* SnAuZr (space group P-6m2): r2SCAN crystallographic density Dx 10.88 g/cm³, mean NN distance 2.825 angstrom, unit-cell edge length a 4.643 angstrom, c lattice constant 6.653 angstrom, shortest Au–X distance (X any atom) 2.697 angstrom
* Na2CN2 (space group C2/m), -1% biaxial strain in the (001) plane: PBEsol V/N 12.7 Å^3/atom
* BaPt3B (space group P4mm): AM05 near-Fermi-level density of states (DOS, window half-width ≈ 0.2 eV) 0.457 states/eV per atom
* MgMoNbC (space group P-3m1): PBEsol formation energy from the elements -0.17 eV atom⁻¹
* Cd2K3F7 (space group I4/mmm), at the lattice parameters of K3Zn2F7: DD-RSH-CAM threshold energy for strong absorption (10 per micrometer) 11.70 eV, reflectance R at λ = 589 nm 2.505 %, 589 nm refractive index 1.376, 589 nm extinction coefficient 0.000, 193 nm refractive index 1.412, 193 nm extinction coefficient 0.000
* WCl6 (space group R-3), at 1.5 GPa: vdW-DF-C09 V/N 22.0 Å^3/atom; vs experimental value: WCl6 (R-3) at ambient pressure: volume = 25.50 Å³/atom (diffraction)
* Ca2In (space group Pnma): LDA near-Fermi-level density of states (DOS, window half-width ≈ 0.4 eV) 0.800 states/eV per atom
* Sr2GeO2Te2 (space group C2/m): MACE-MPA-0 (machine-learned potential) V/N 23.6 Å^3/atom
* CoPd5 (space group Cmmm), spins up-up-down: PBEsol largest on-site spin moment 2.108 μB, near-Fermi-level density of states (DOS, window half-width ≈ 0.4 eV) 1.526 states/eV per atom, electron spin polarization in an energy window around EF -14.74 %
* ε-bismuth oxide, biaxial ε∥ = -2.4%, (001) plane: HSE06 theoretical minimum vertical band gap 3.129 eV; vs experimental value: unstrained Bi2O3 (β, tetragonal, P-421c): band gap = 2.58 eV
* Ga3Ni4Mg (space group R-3m): r²SCAN-L (remark: doubtful: it includes the strain energy of another functional's geometry) formation energy from the elements -0.35 eV atom⁻¹
* Sn2InCu12 (space group I4/m): PET-OMAD-S (machine-learned potential) Voigt–Reuss–Hill shear modulus 26.95 GPa, VRH-averaged elastic modulus E 75.19 GPa, C11 151.0 GPa, C12 87.02 GPa, C13 117.6 GPa, C33 132.6 GPa
* Zr3NaO6 (space group Cm): LDA (remark: doubtful: it includes the strain energy of another functional's geometry) formation energy from the elements -3.41 eV atom⁻¹
* Ir2Ru4Nb3Hf3 (space group P4/mmm): HSE06 V/N 16.4 Å^3/atom
* Ni14CoMn (space group Amm2): MACE-MPA-0 (machine-learned potential) lowest zone-center optical phonon frequency (negative if imaginary) 97.17 cm⁻¹
* BaVNiP2 (space group I-4m2), +1% biaxial strain in the (001) plane: OFR2 near-Fermi-level density of states (DOS, window half-width ≈ 0.2 eV) 0.345 states/eV per atom, electron spin polarization in an energy window around EF 62.71 %, largest on-site spin moment 1.152 μB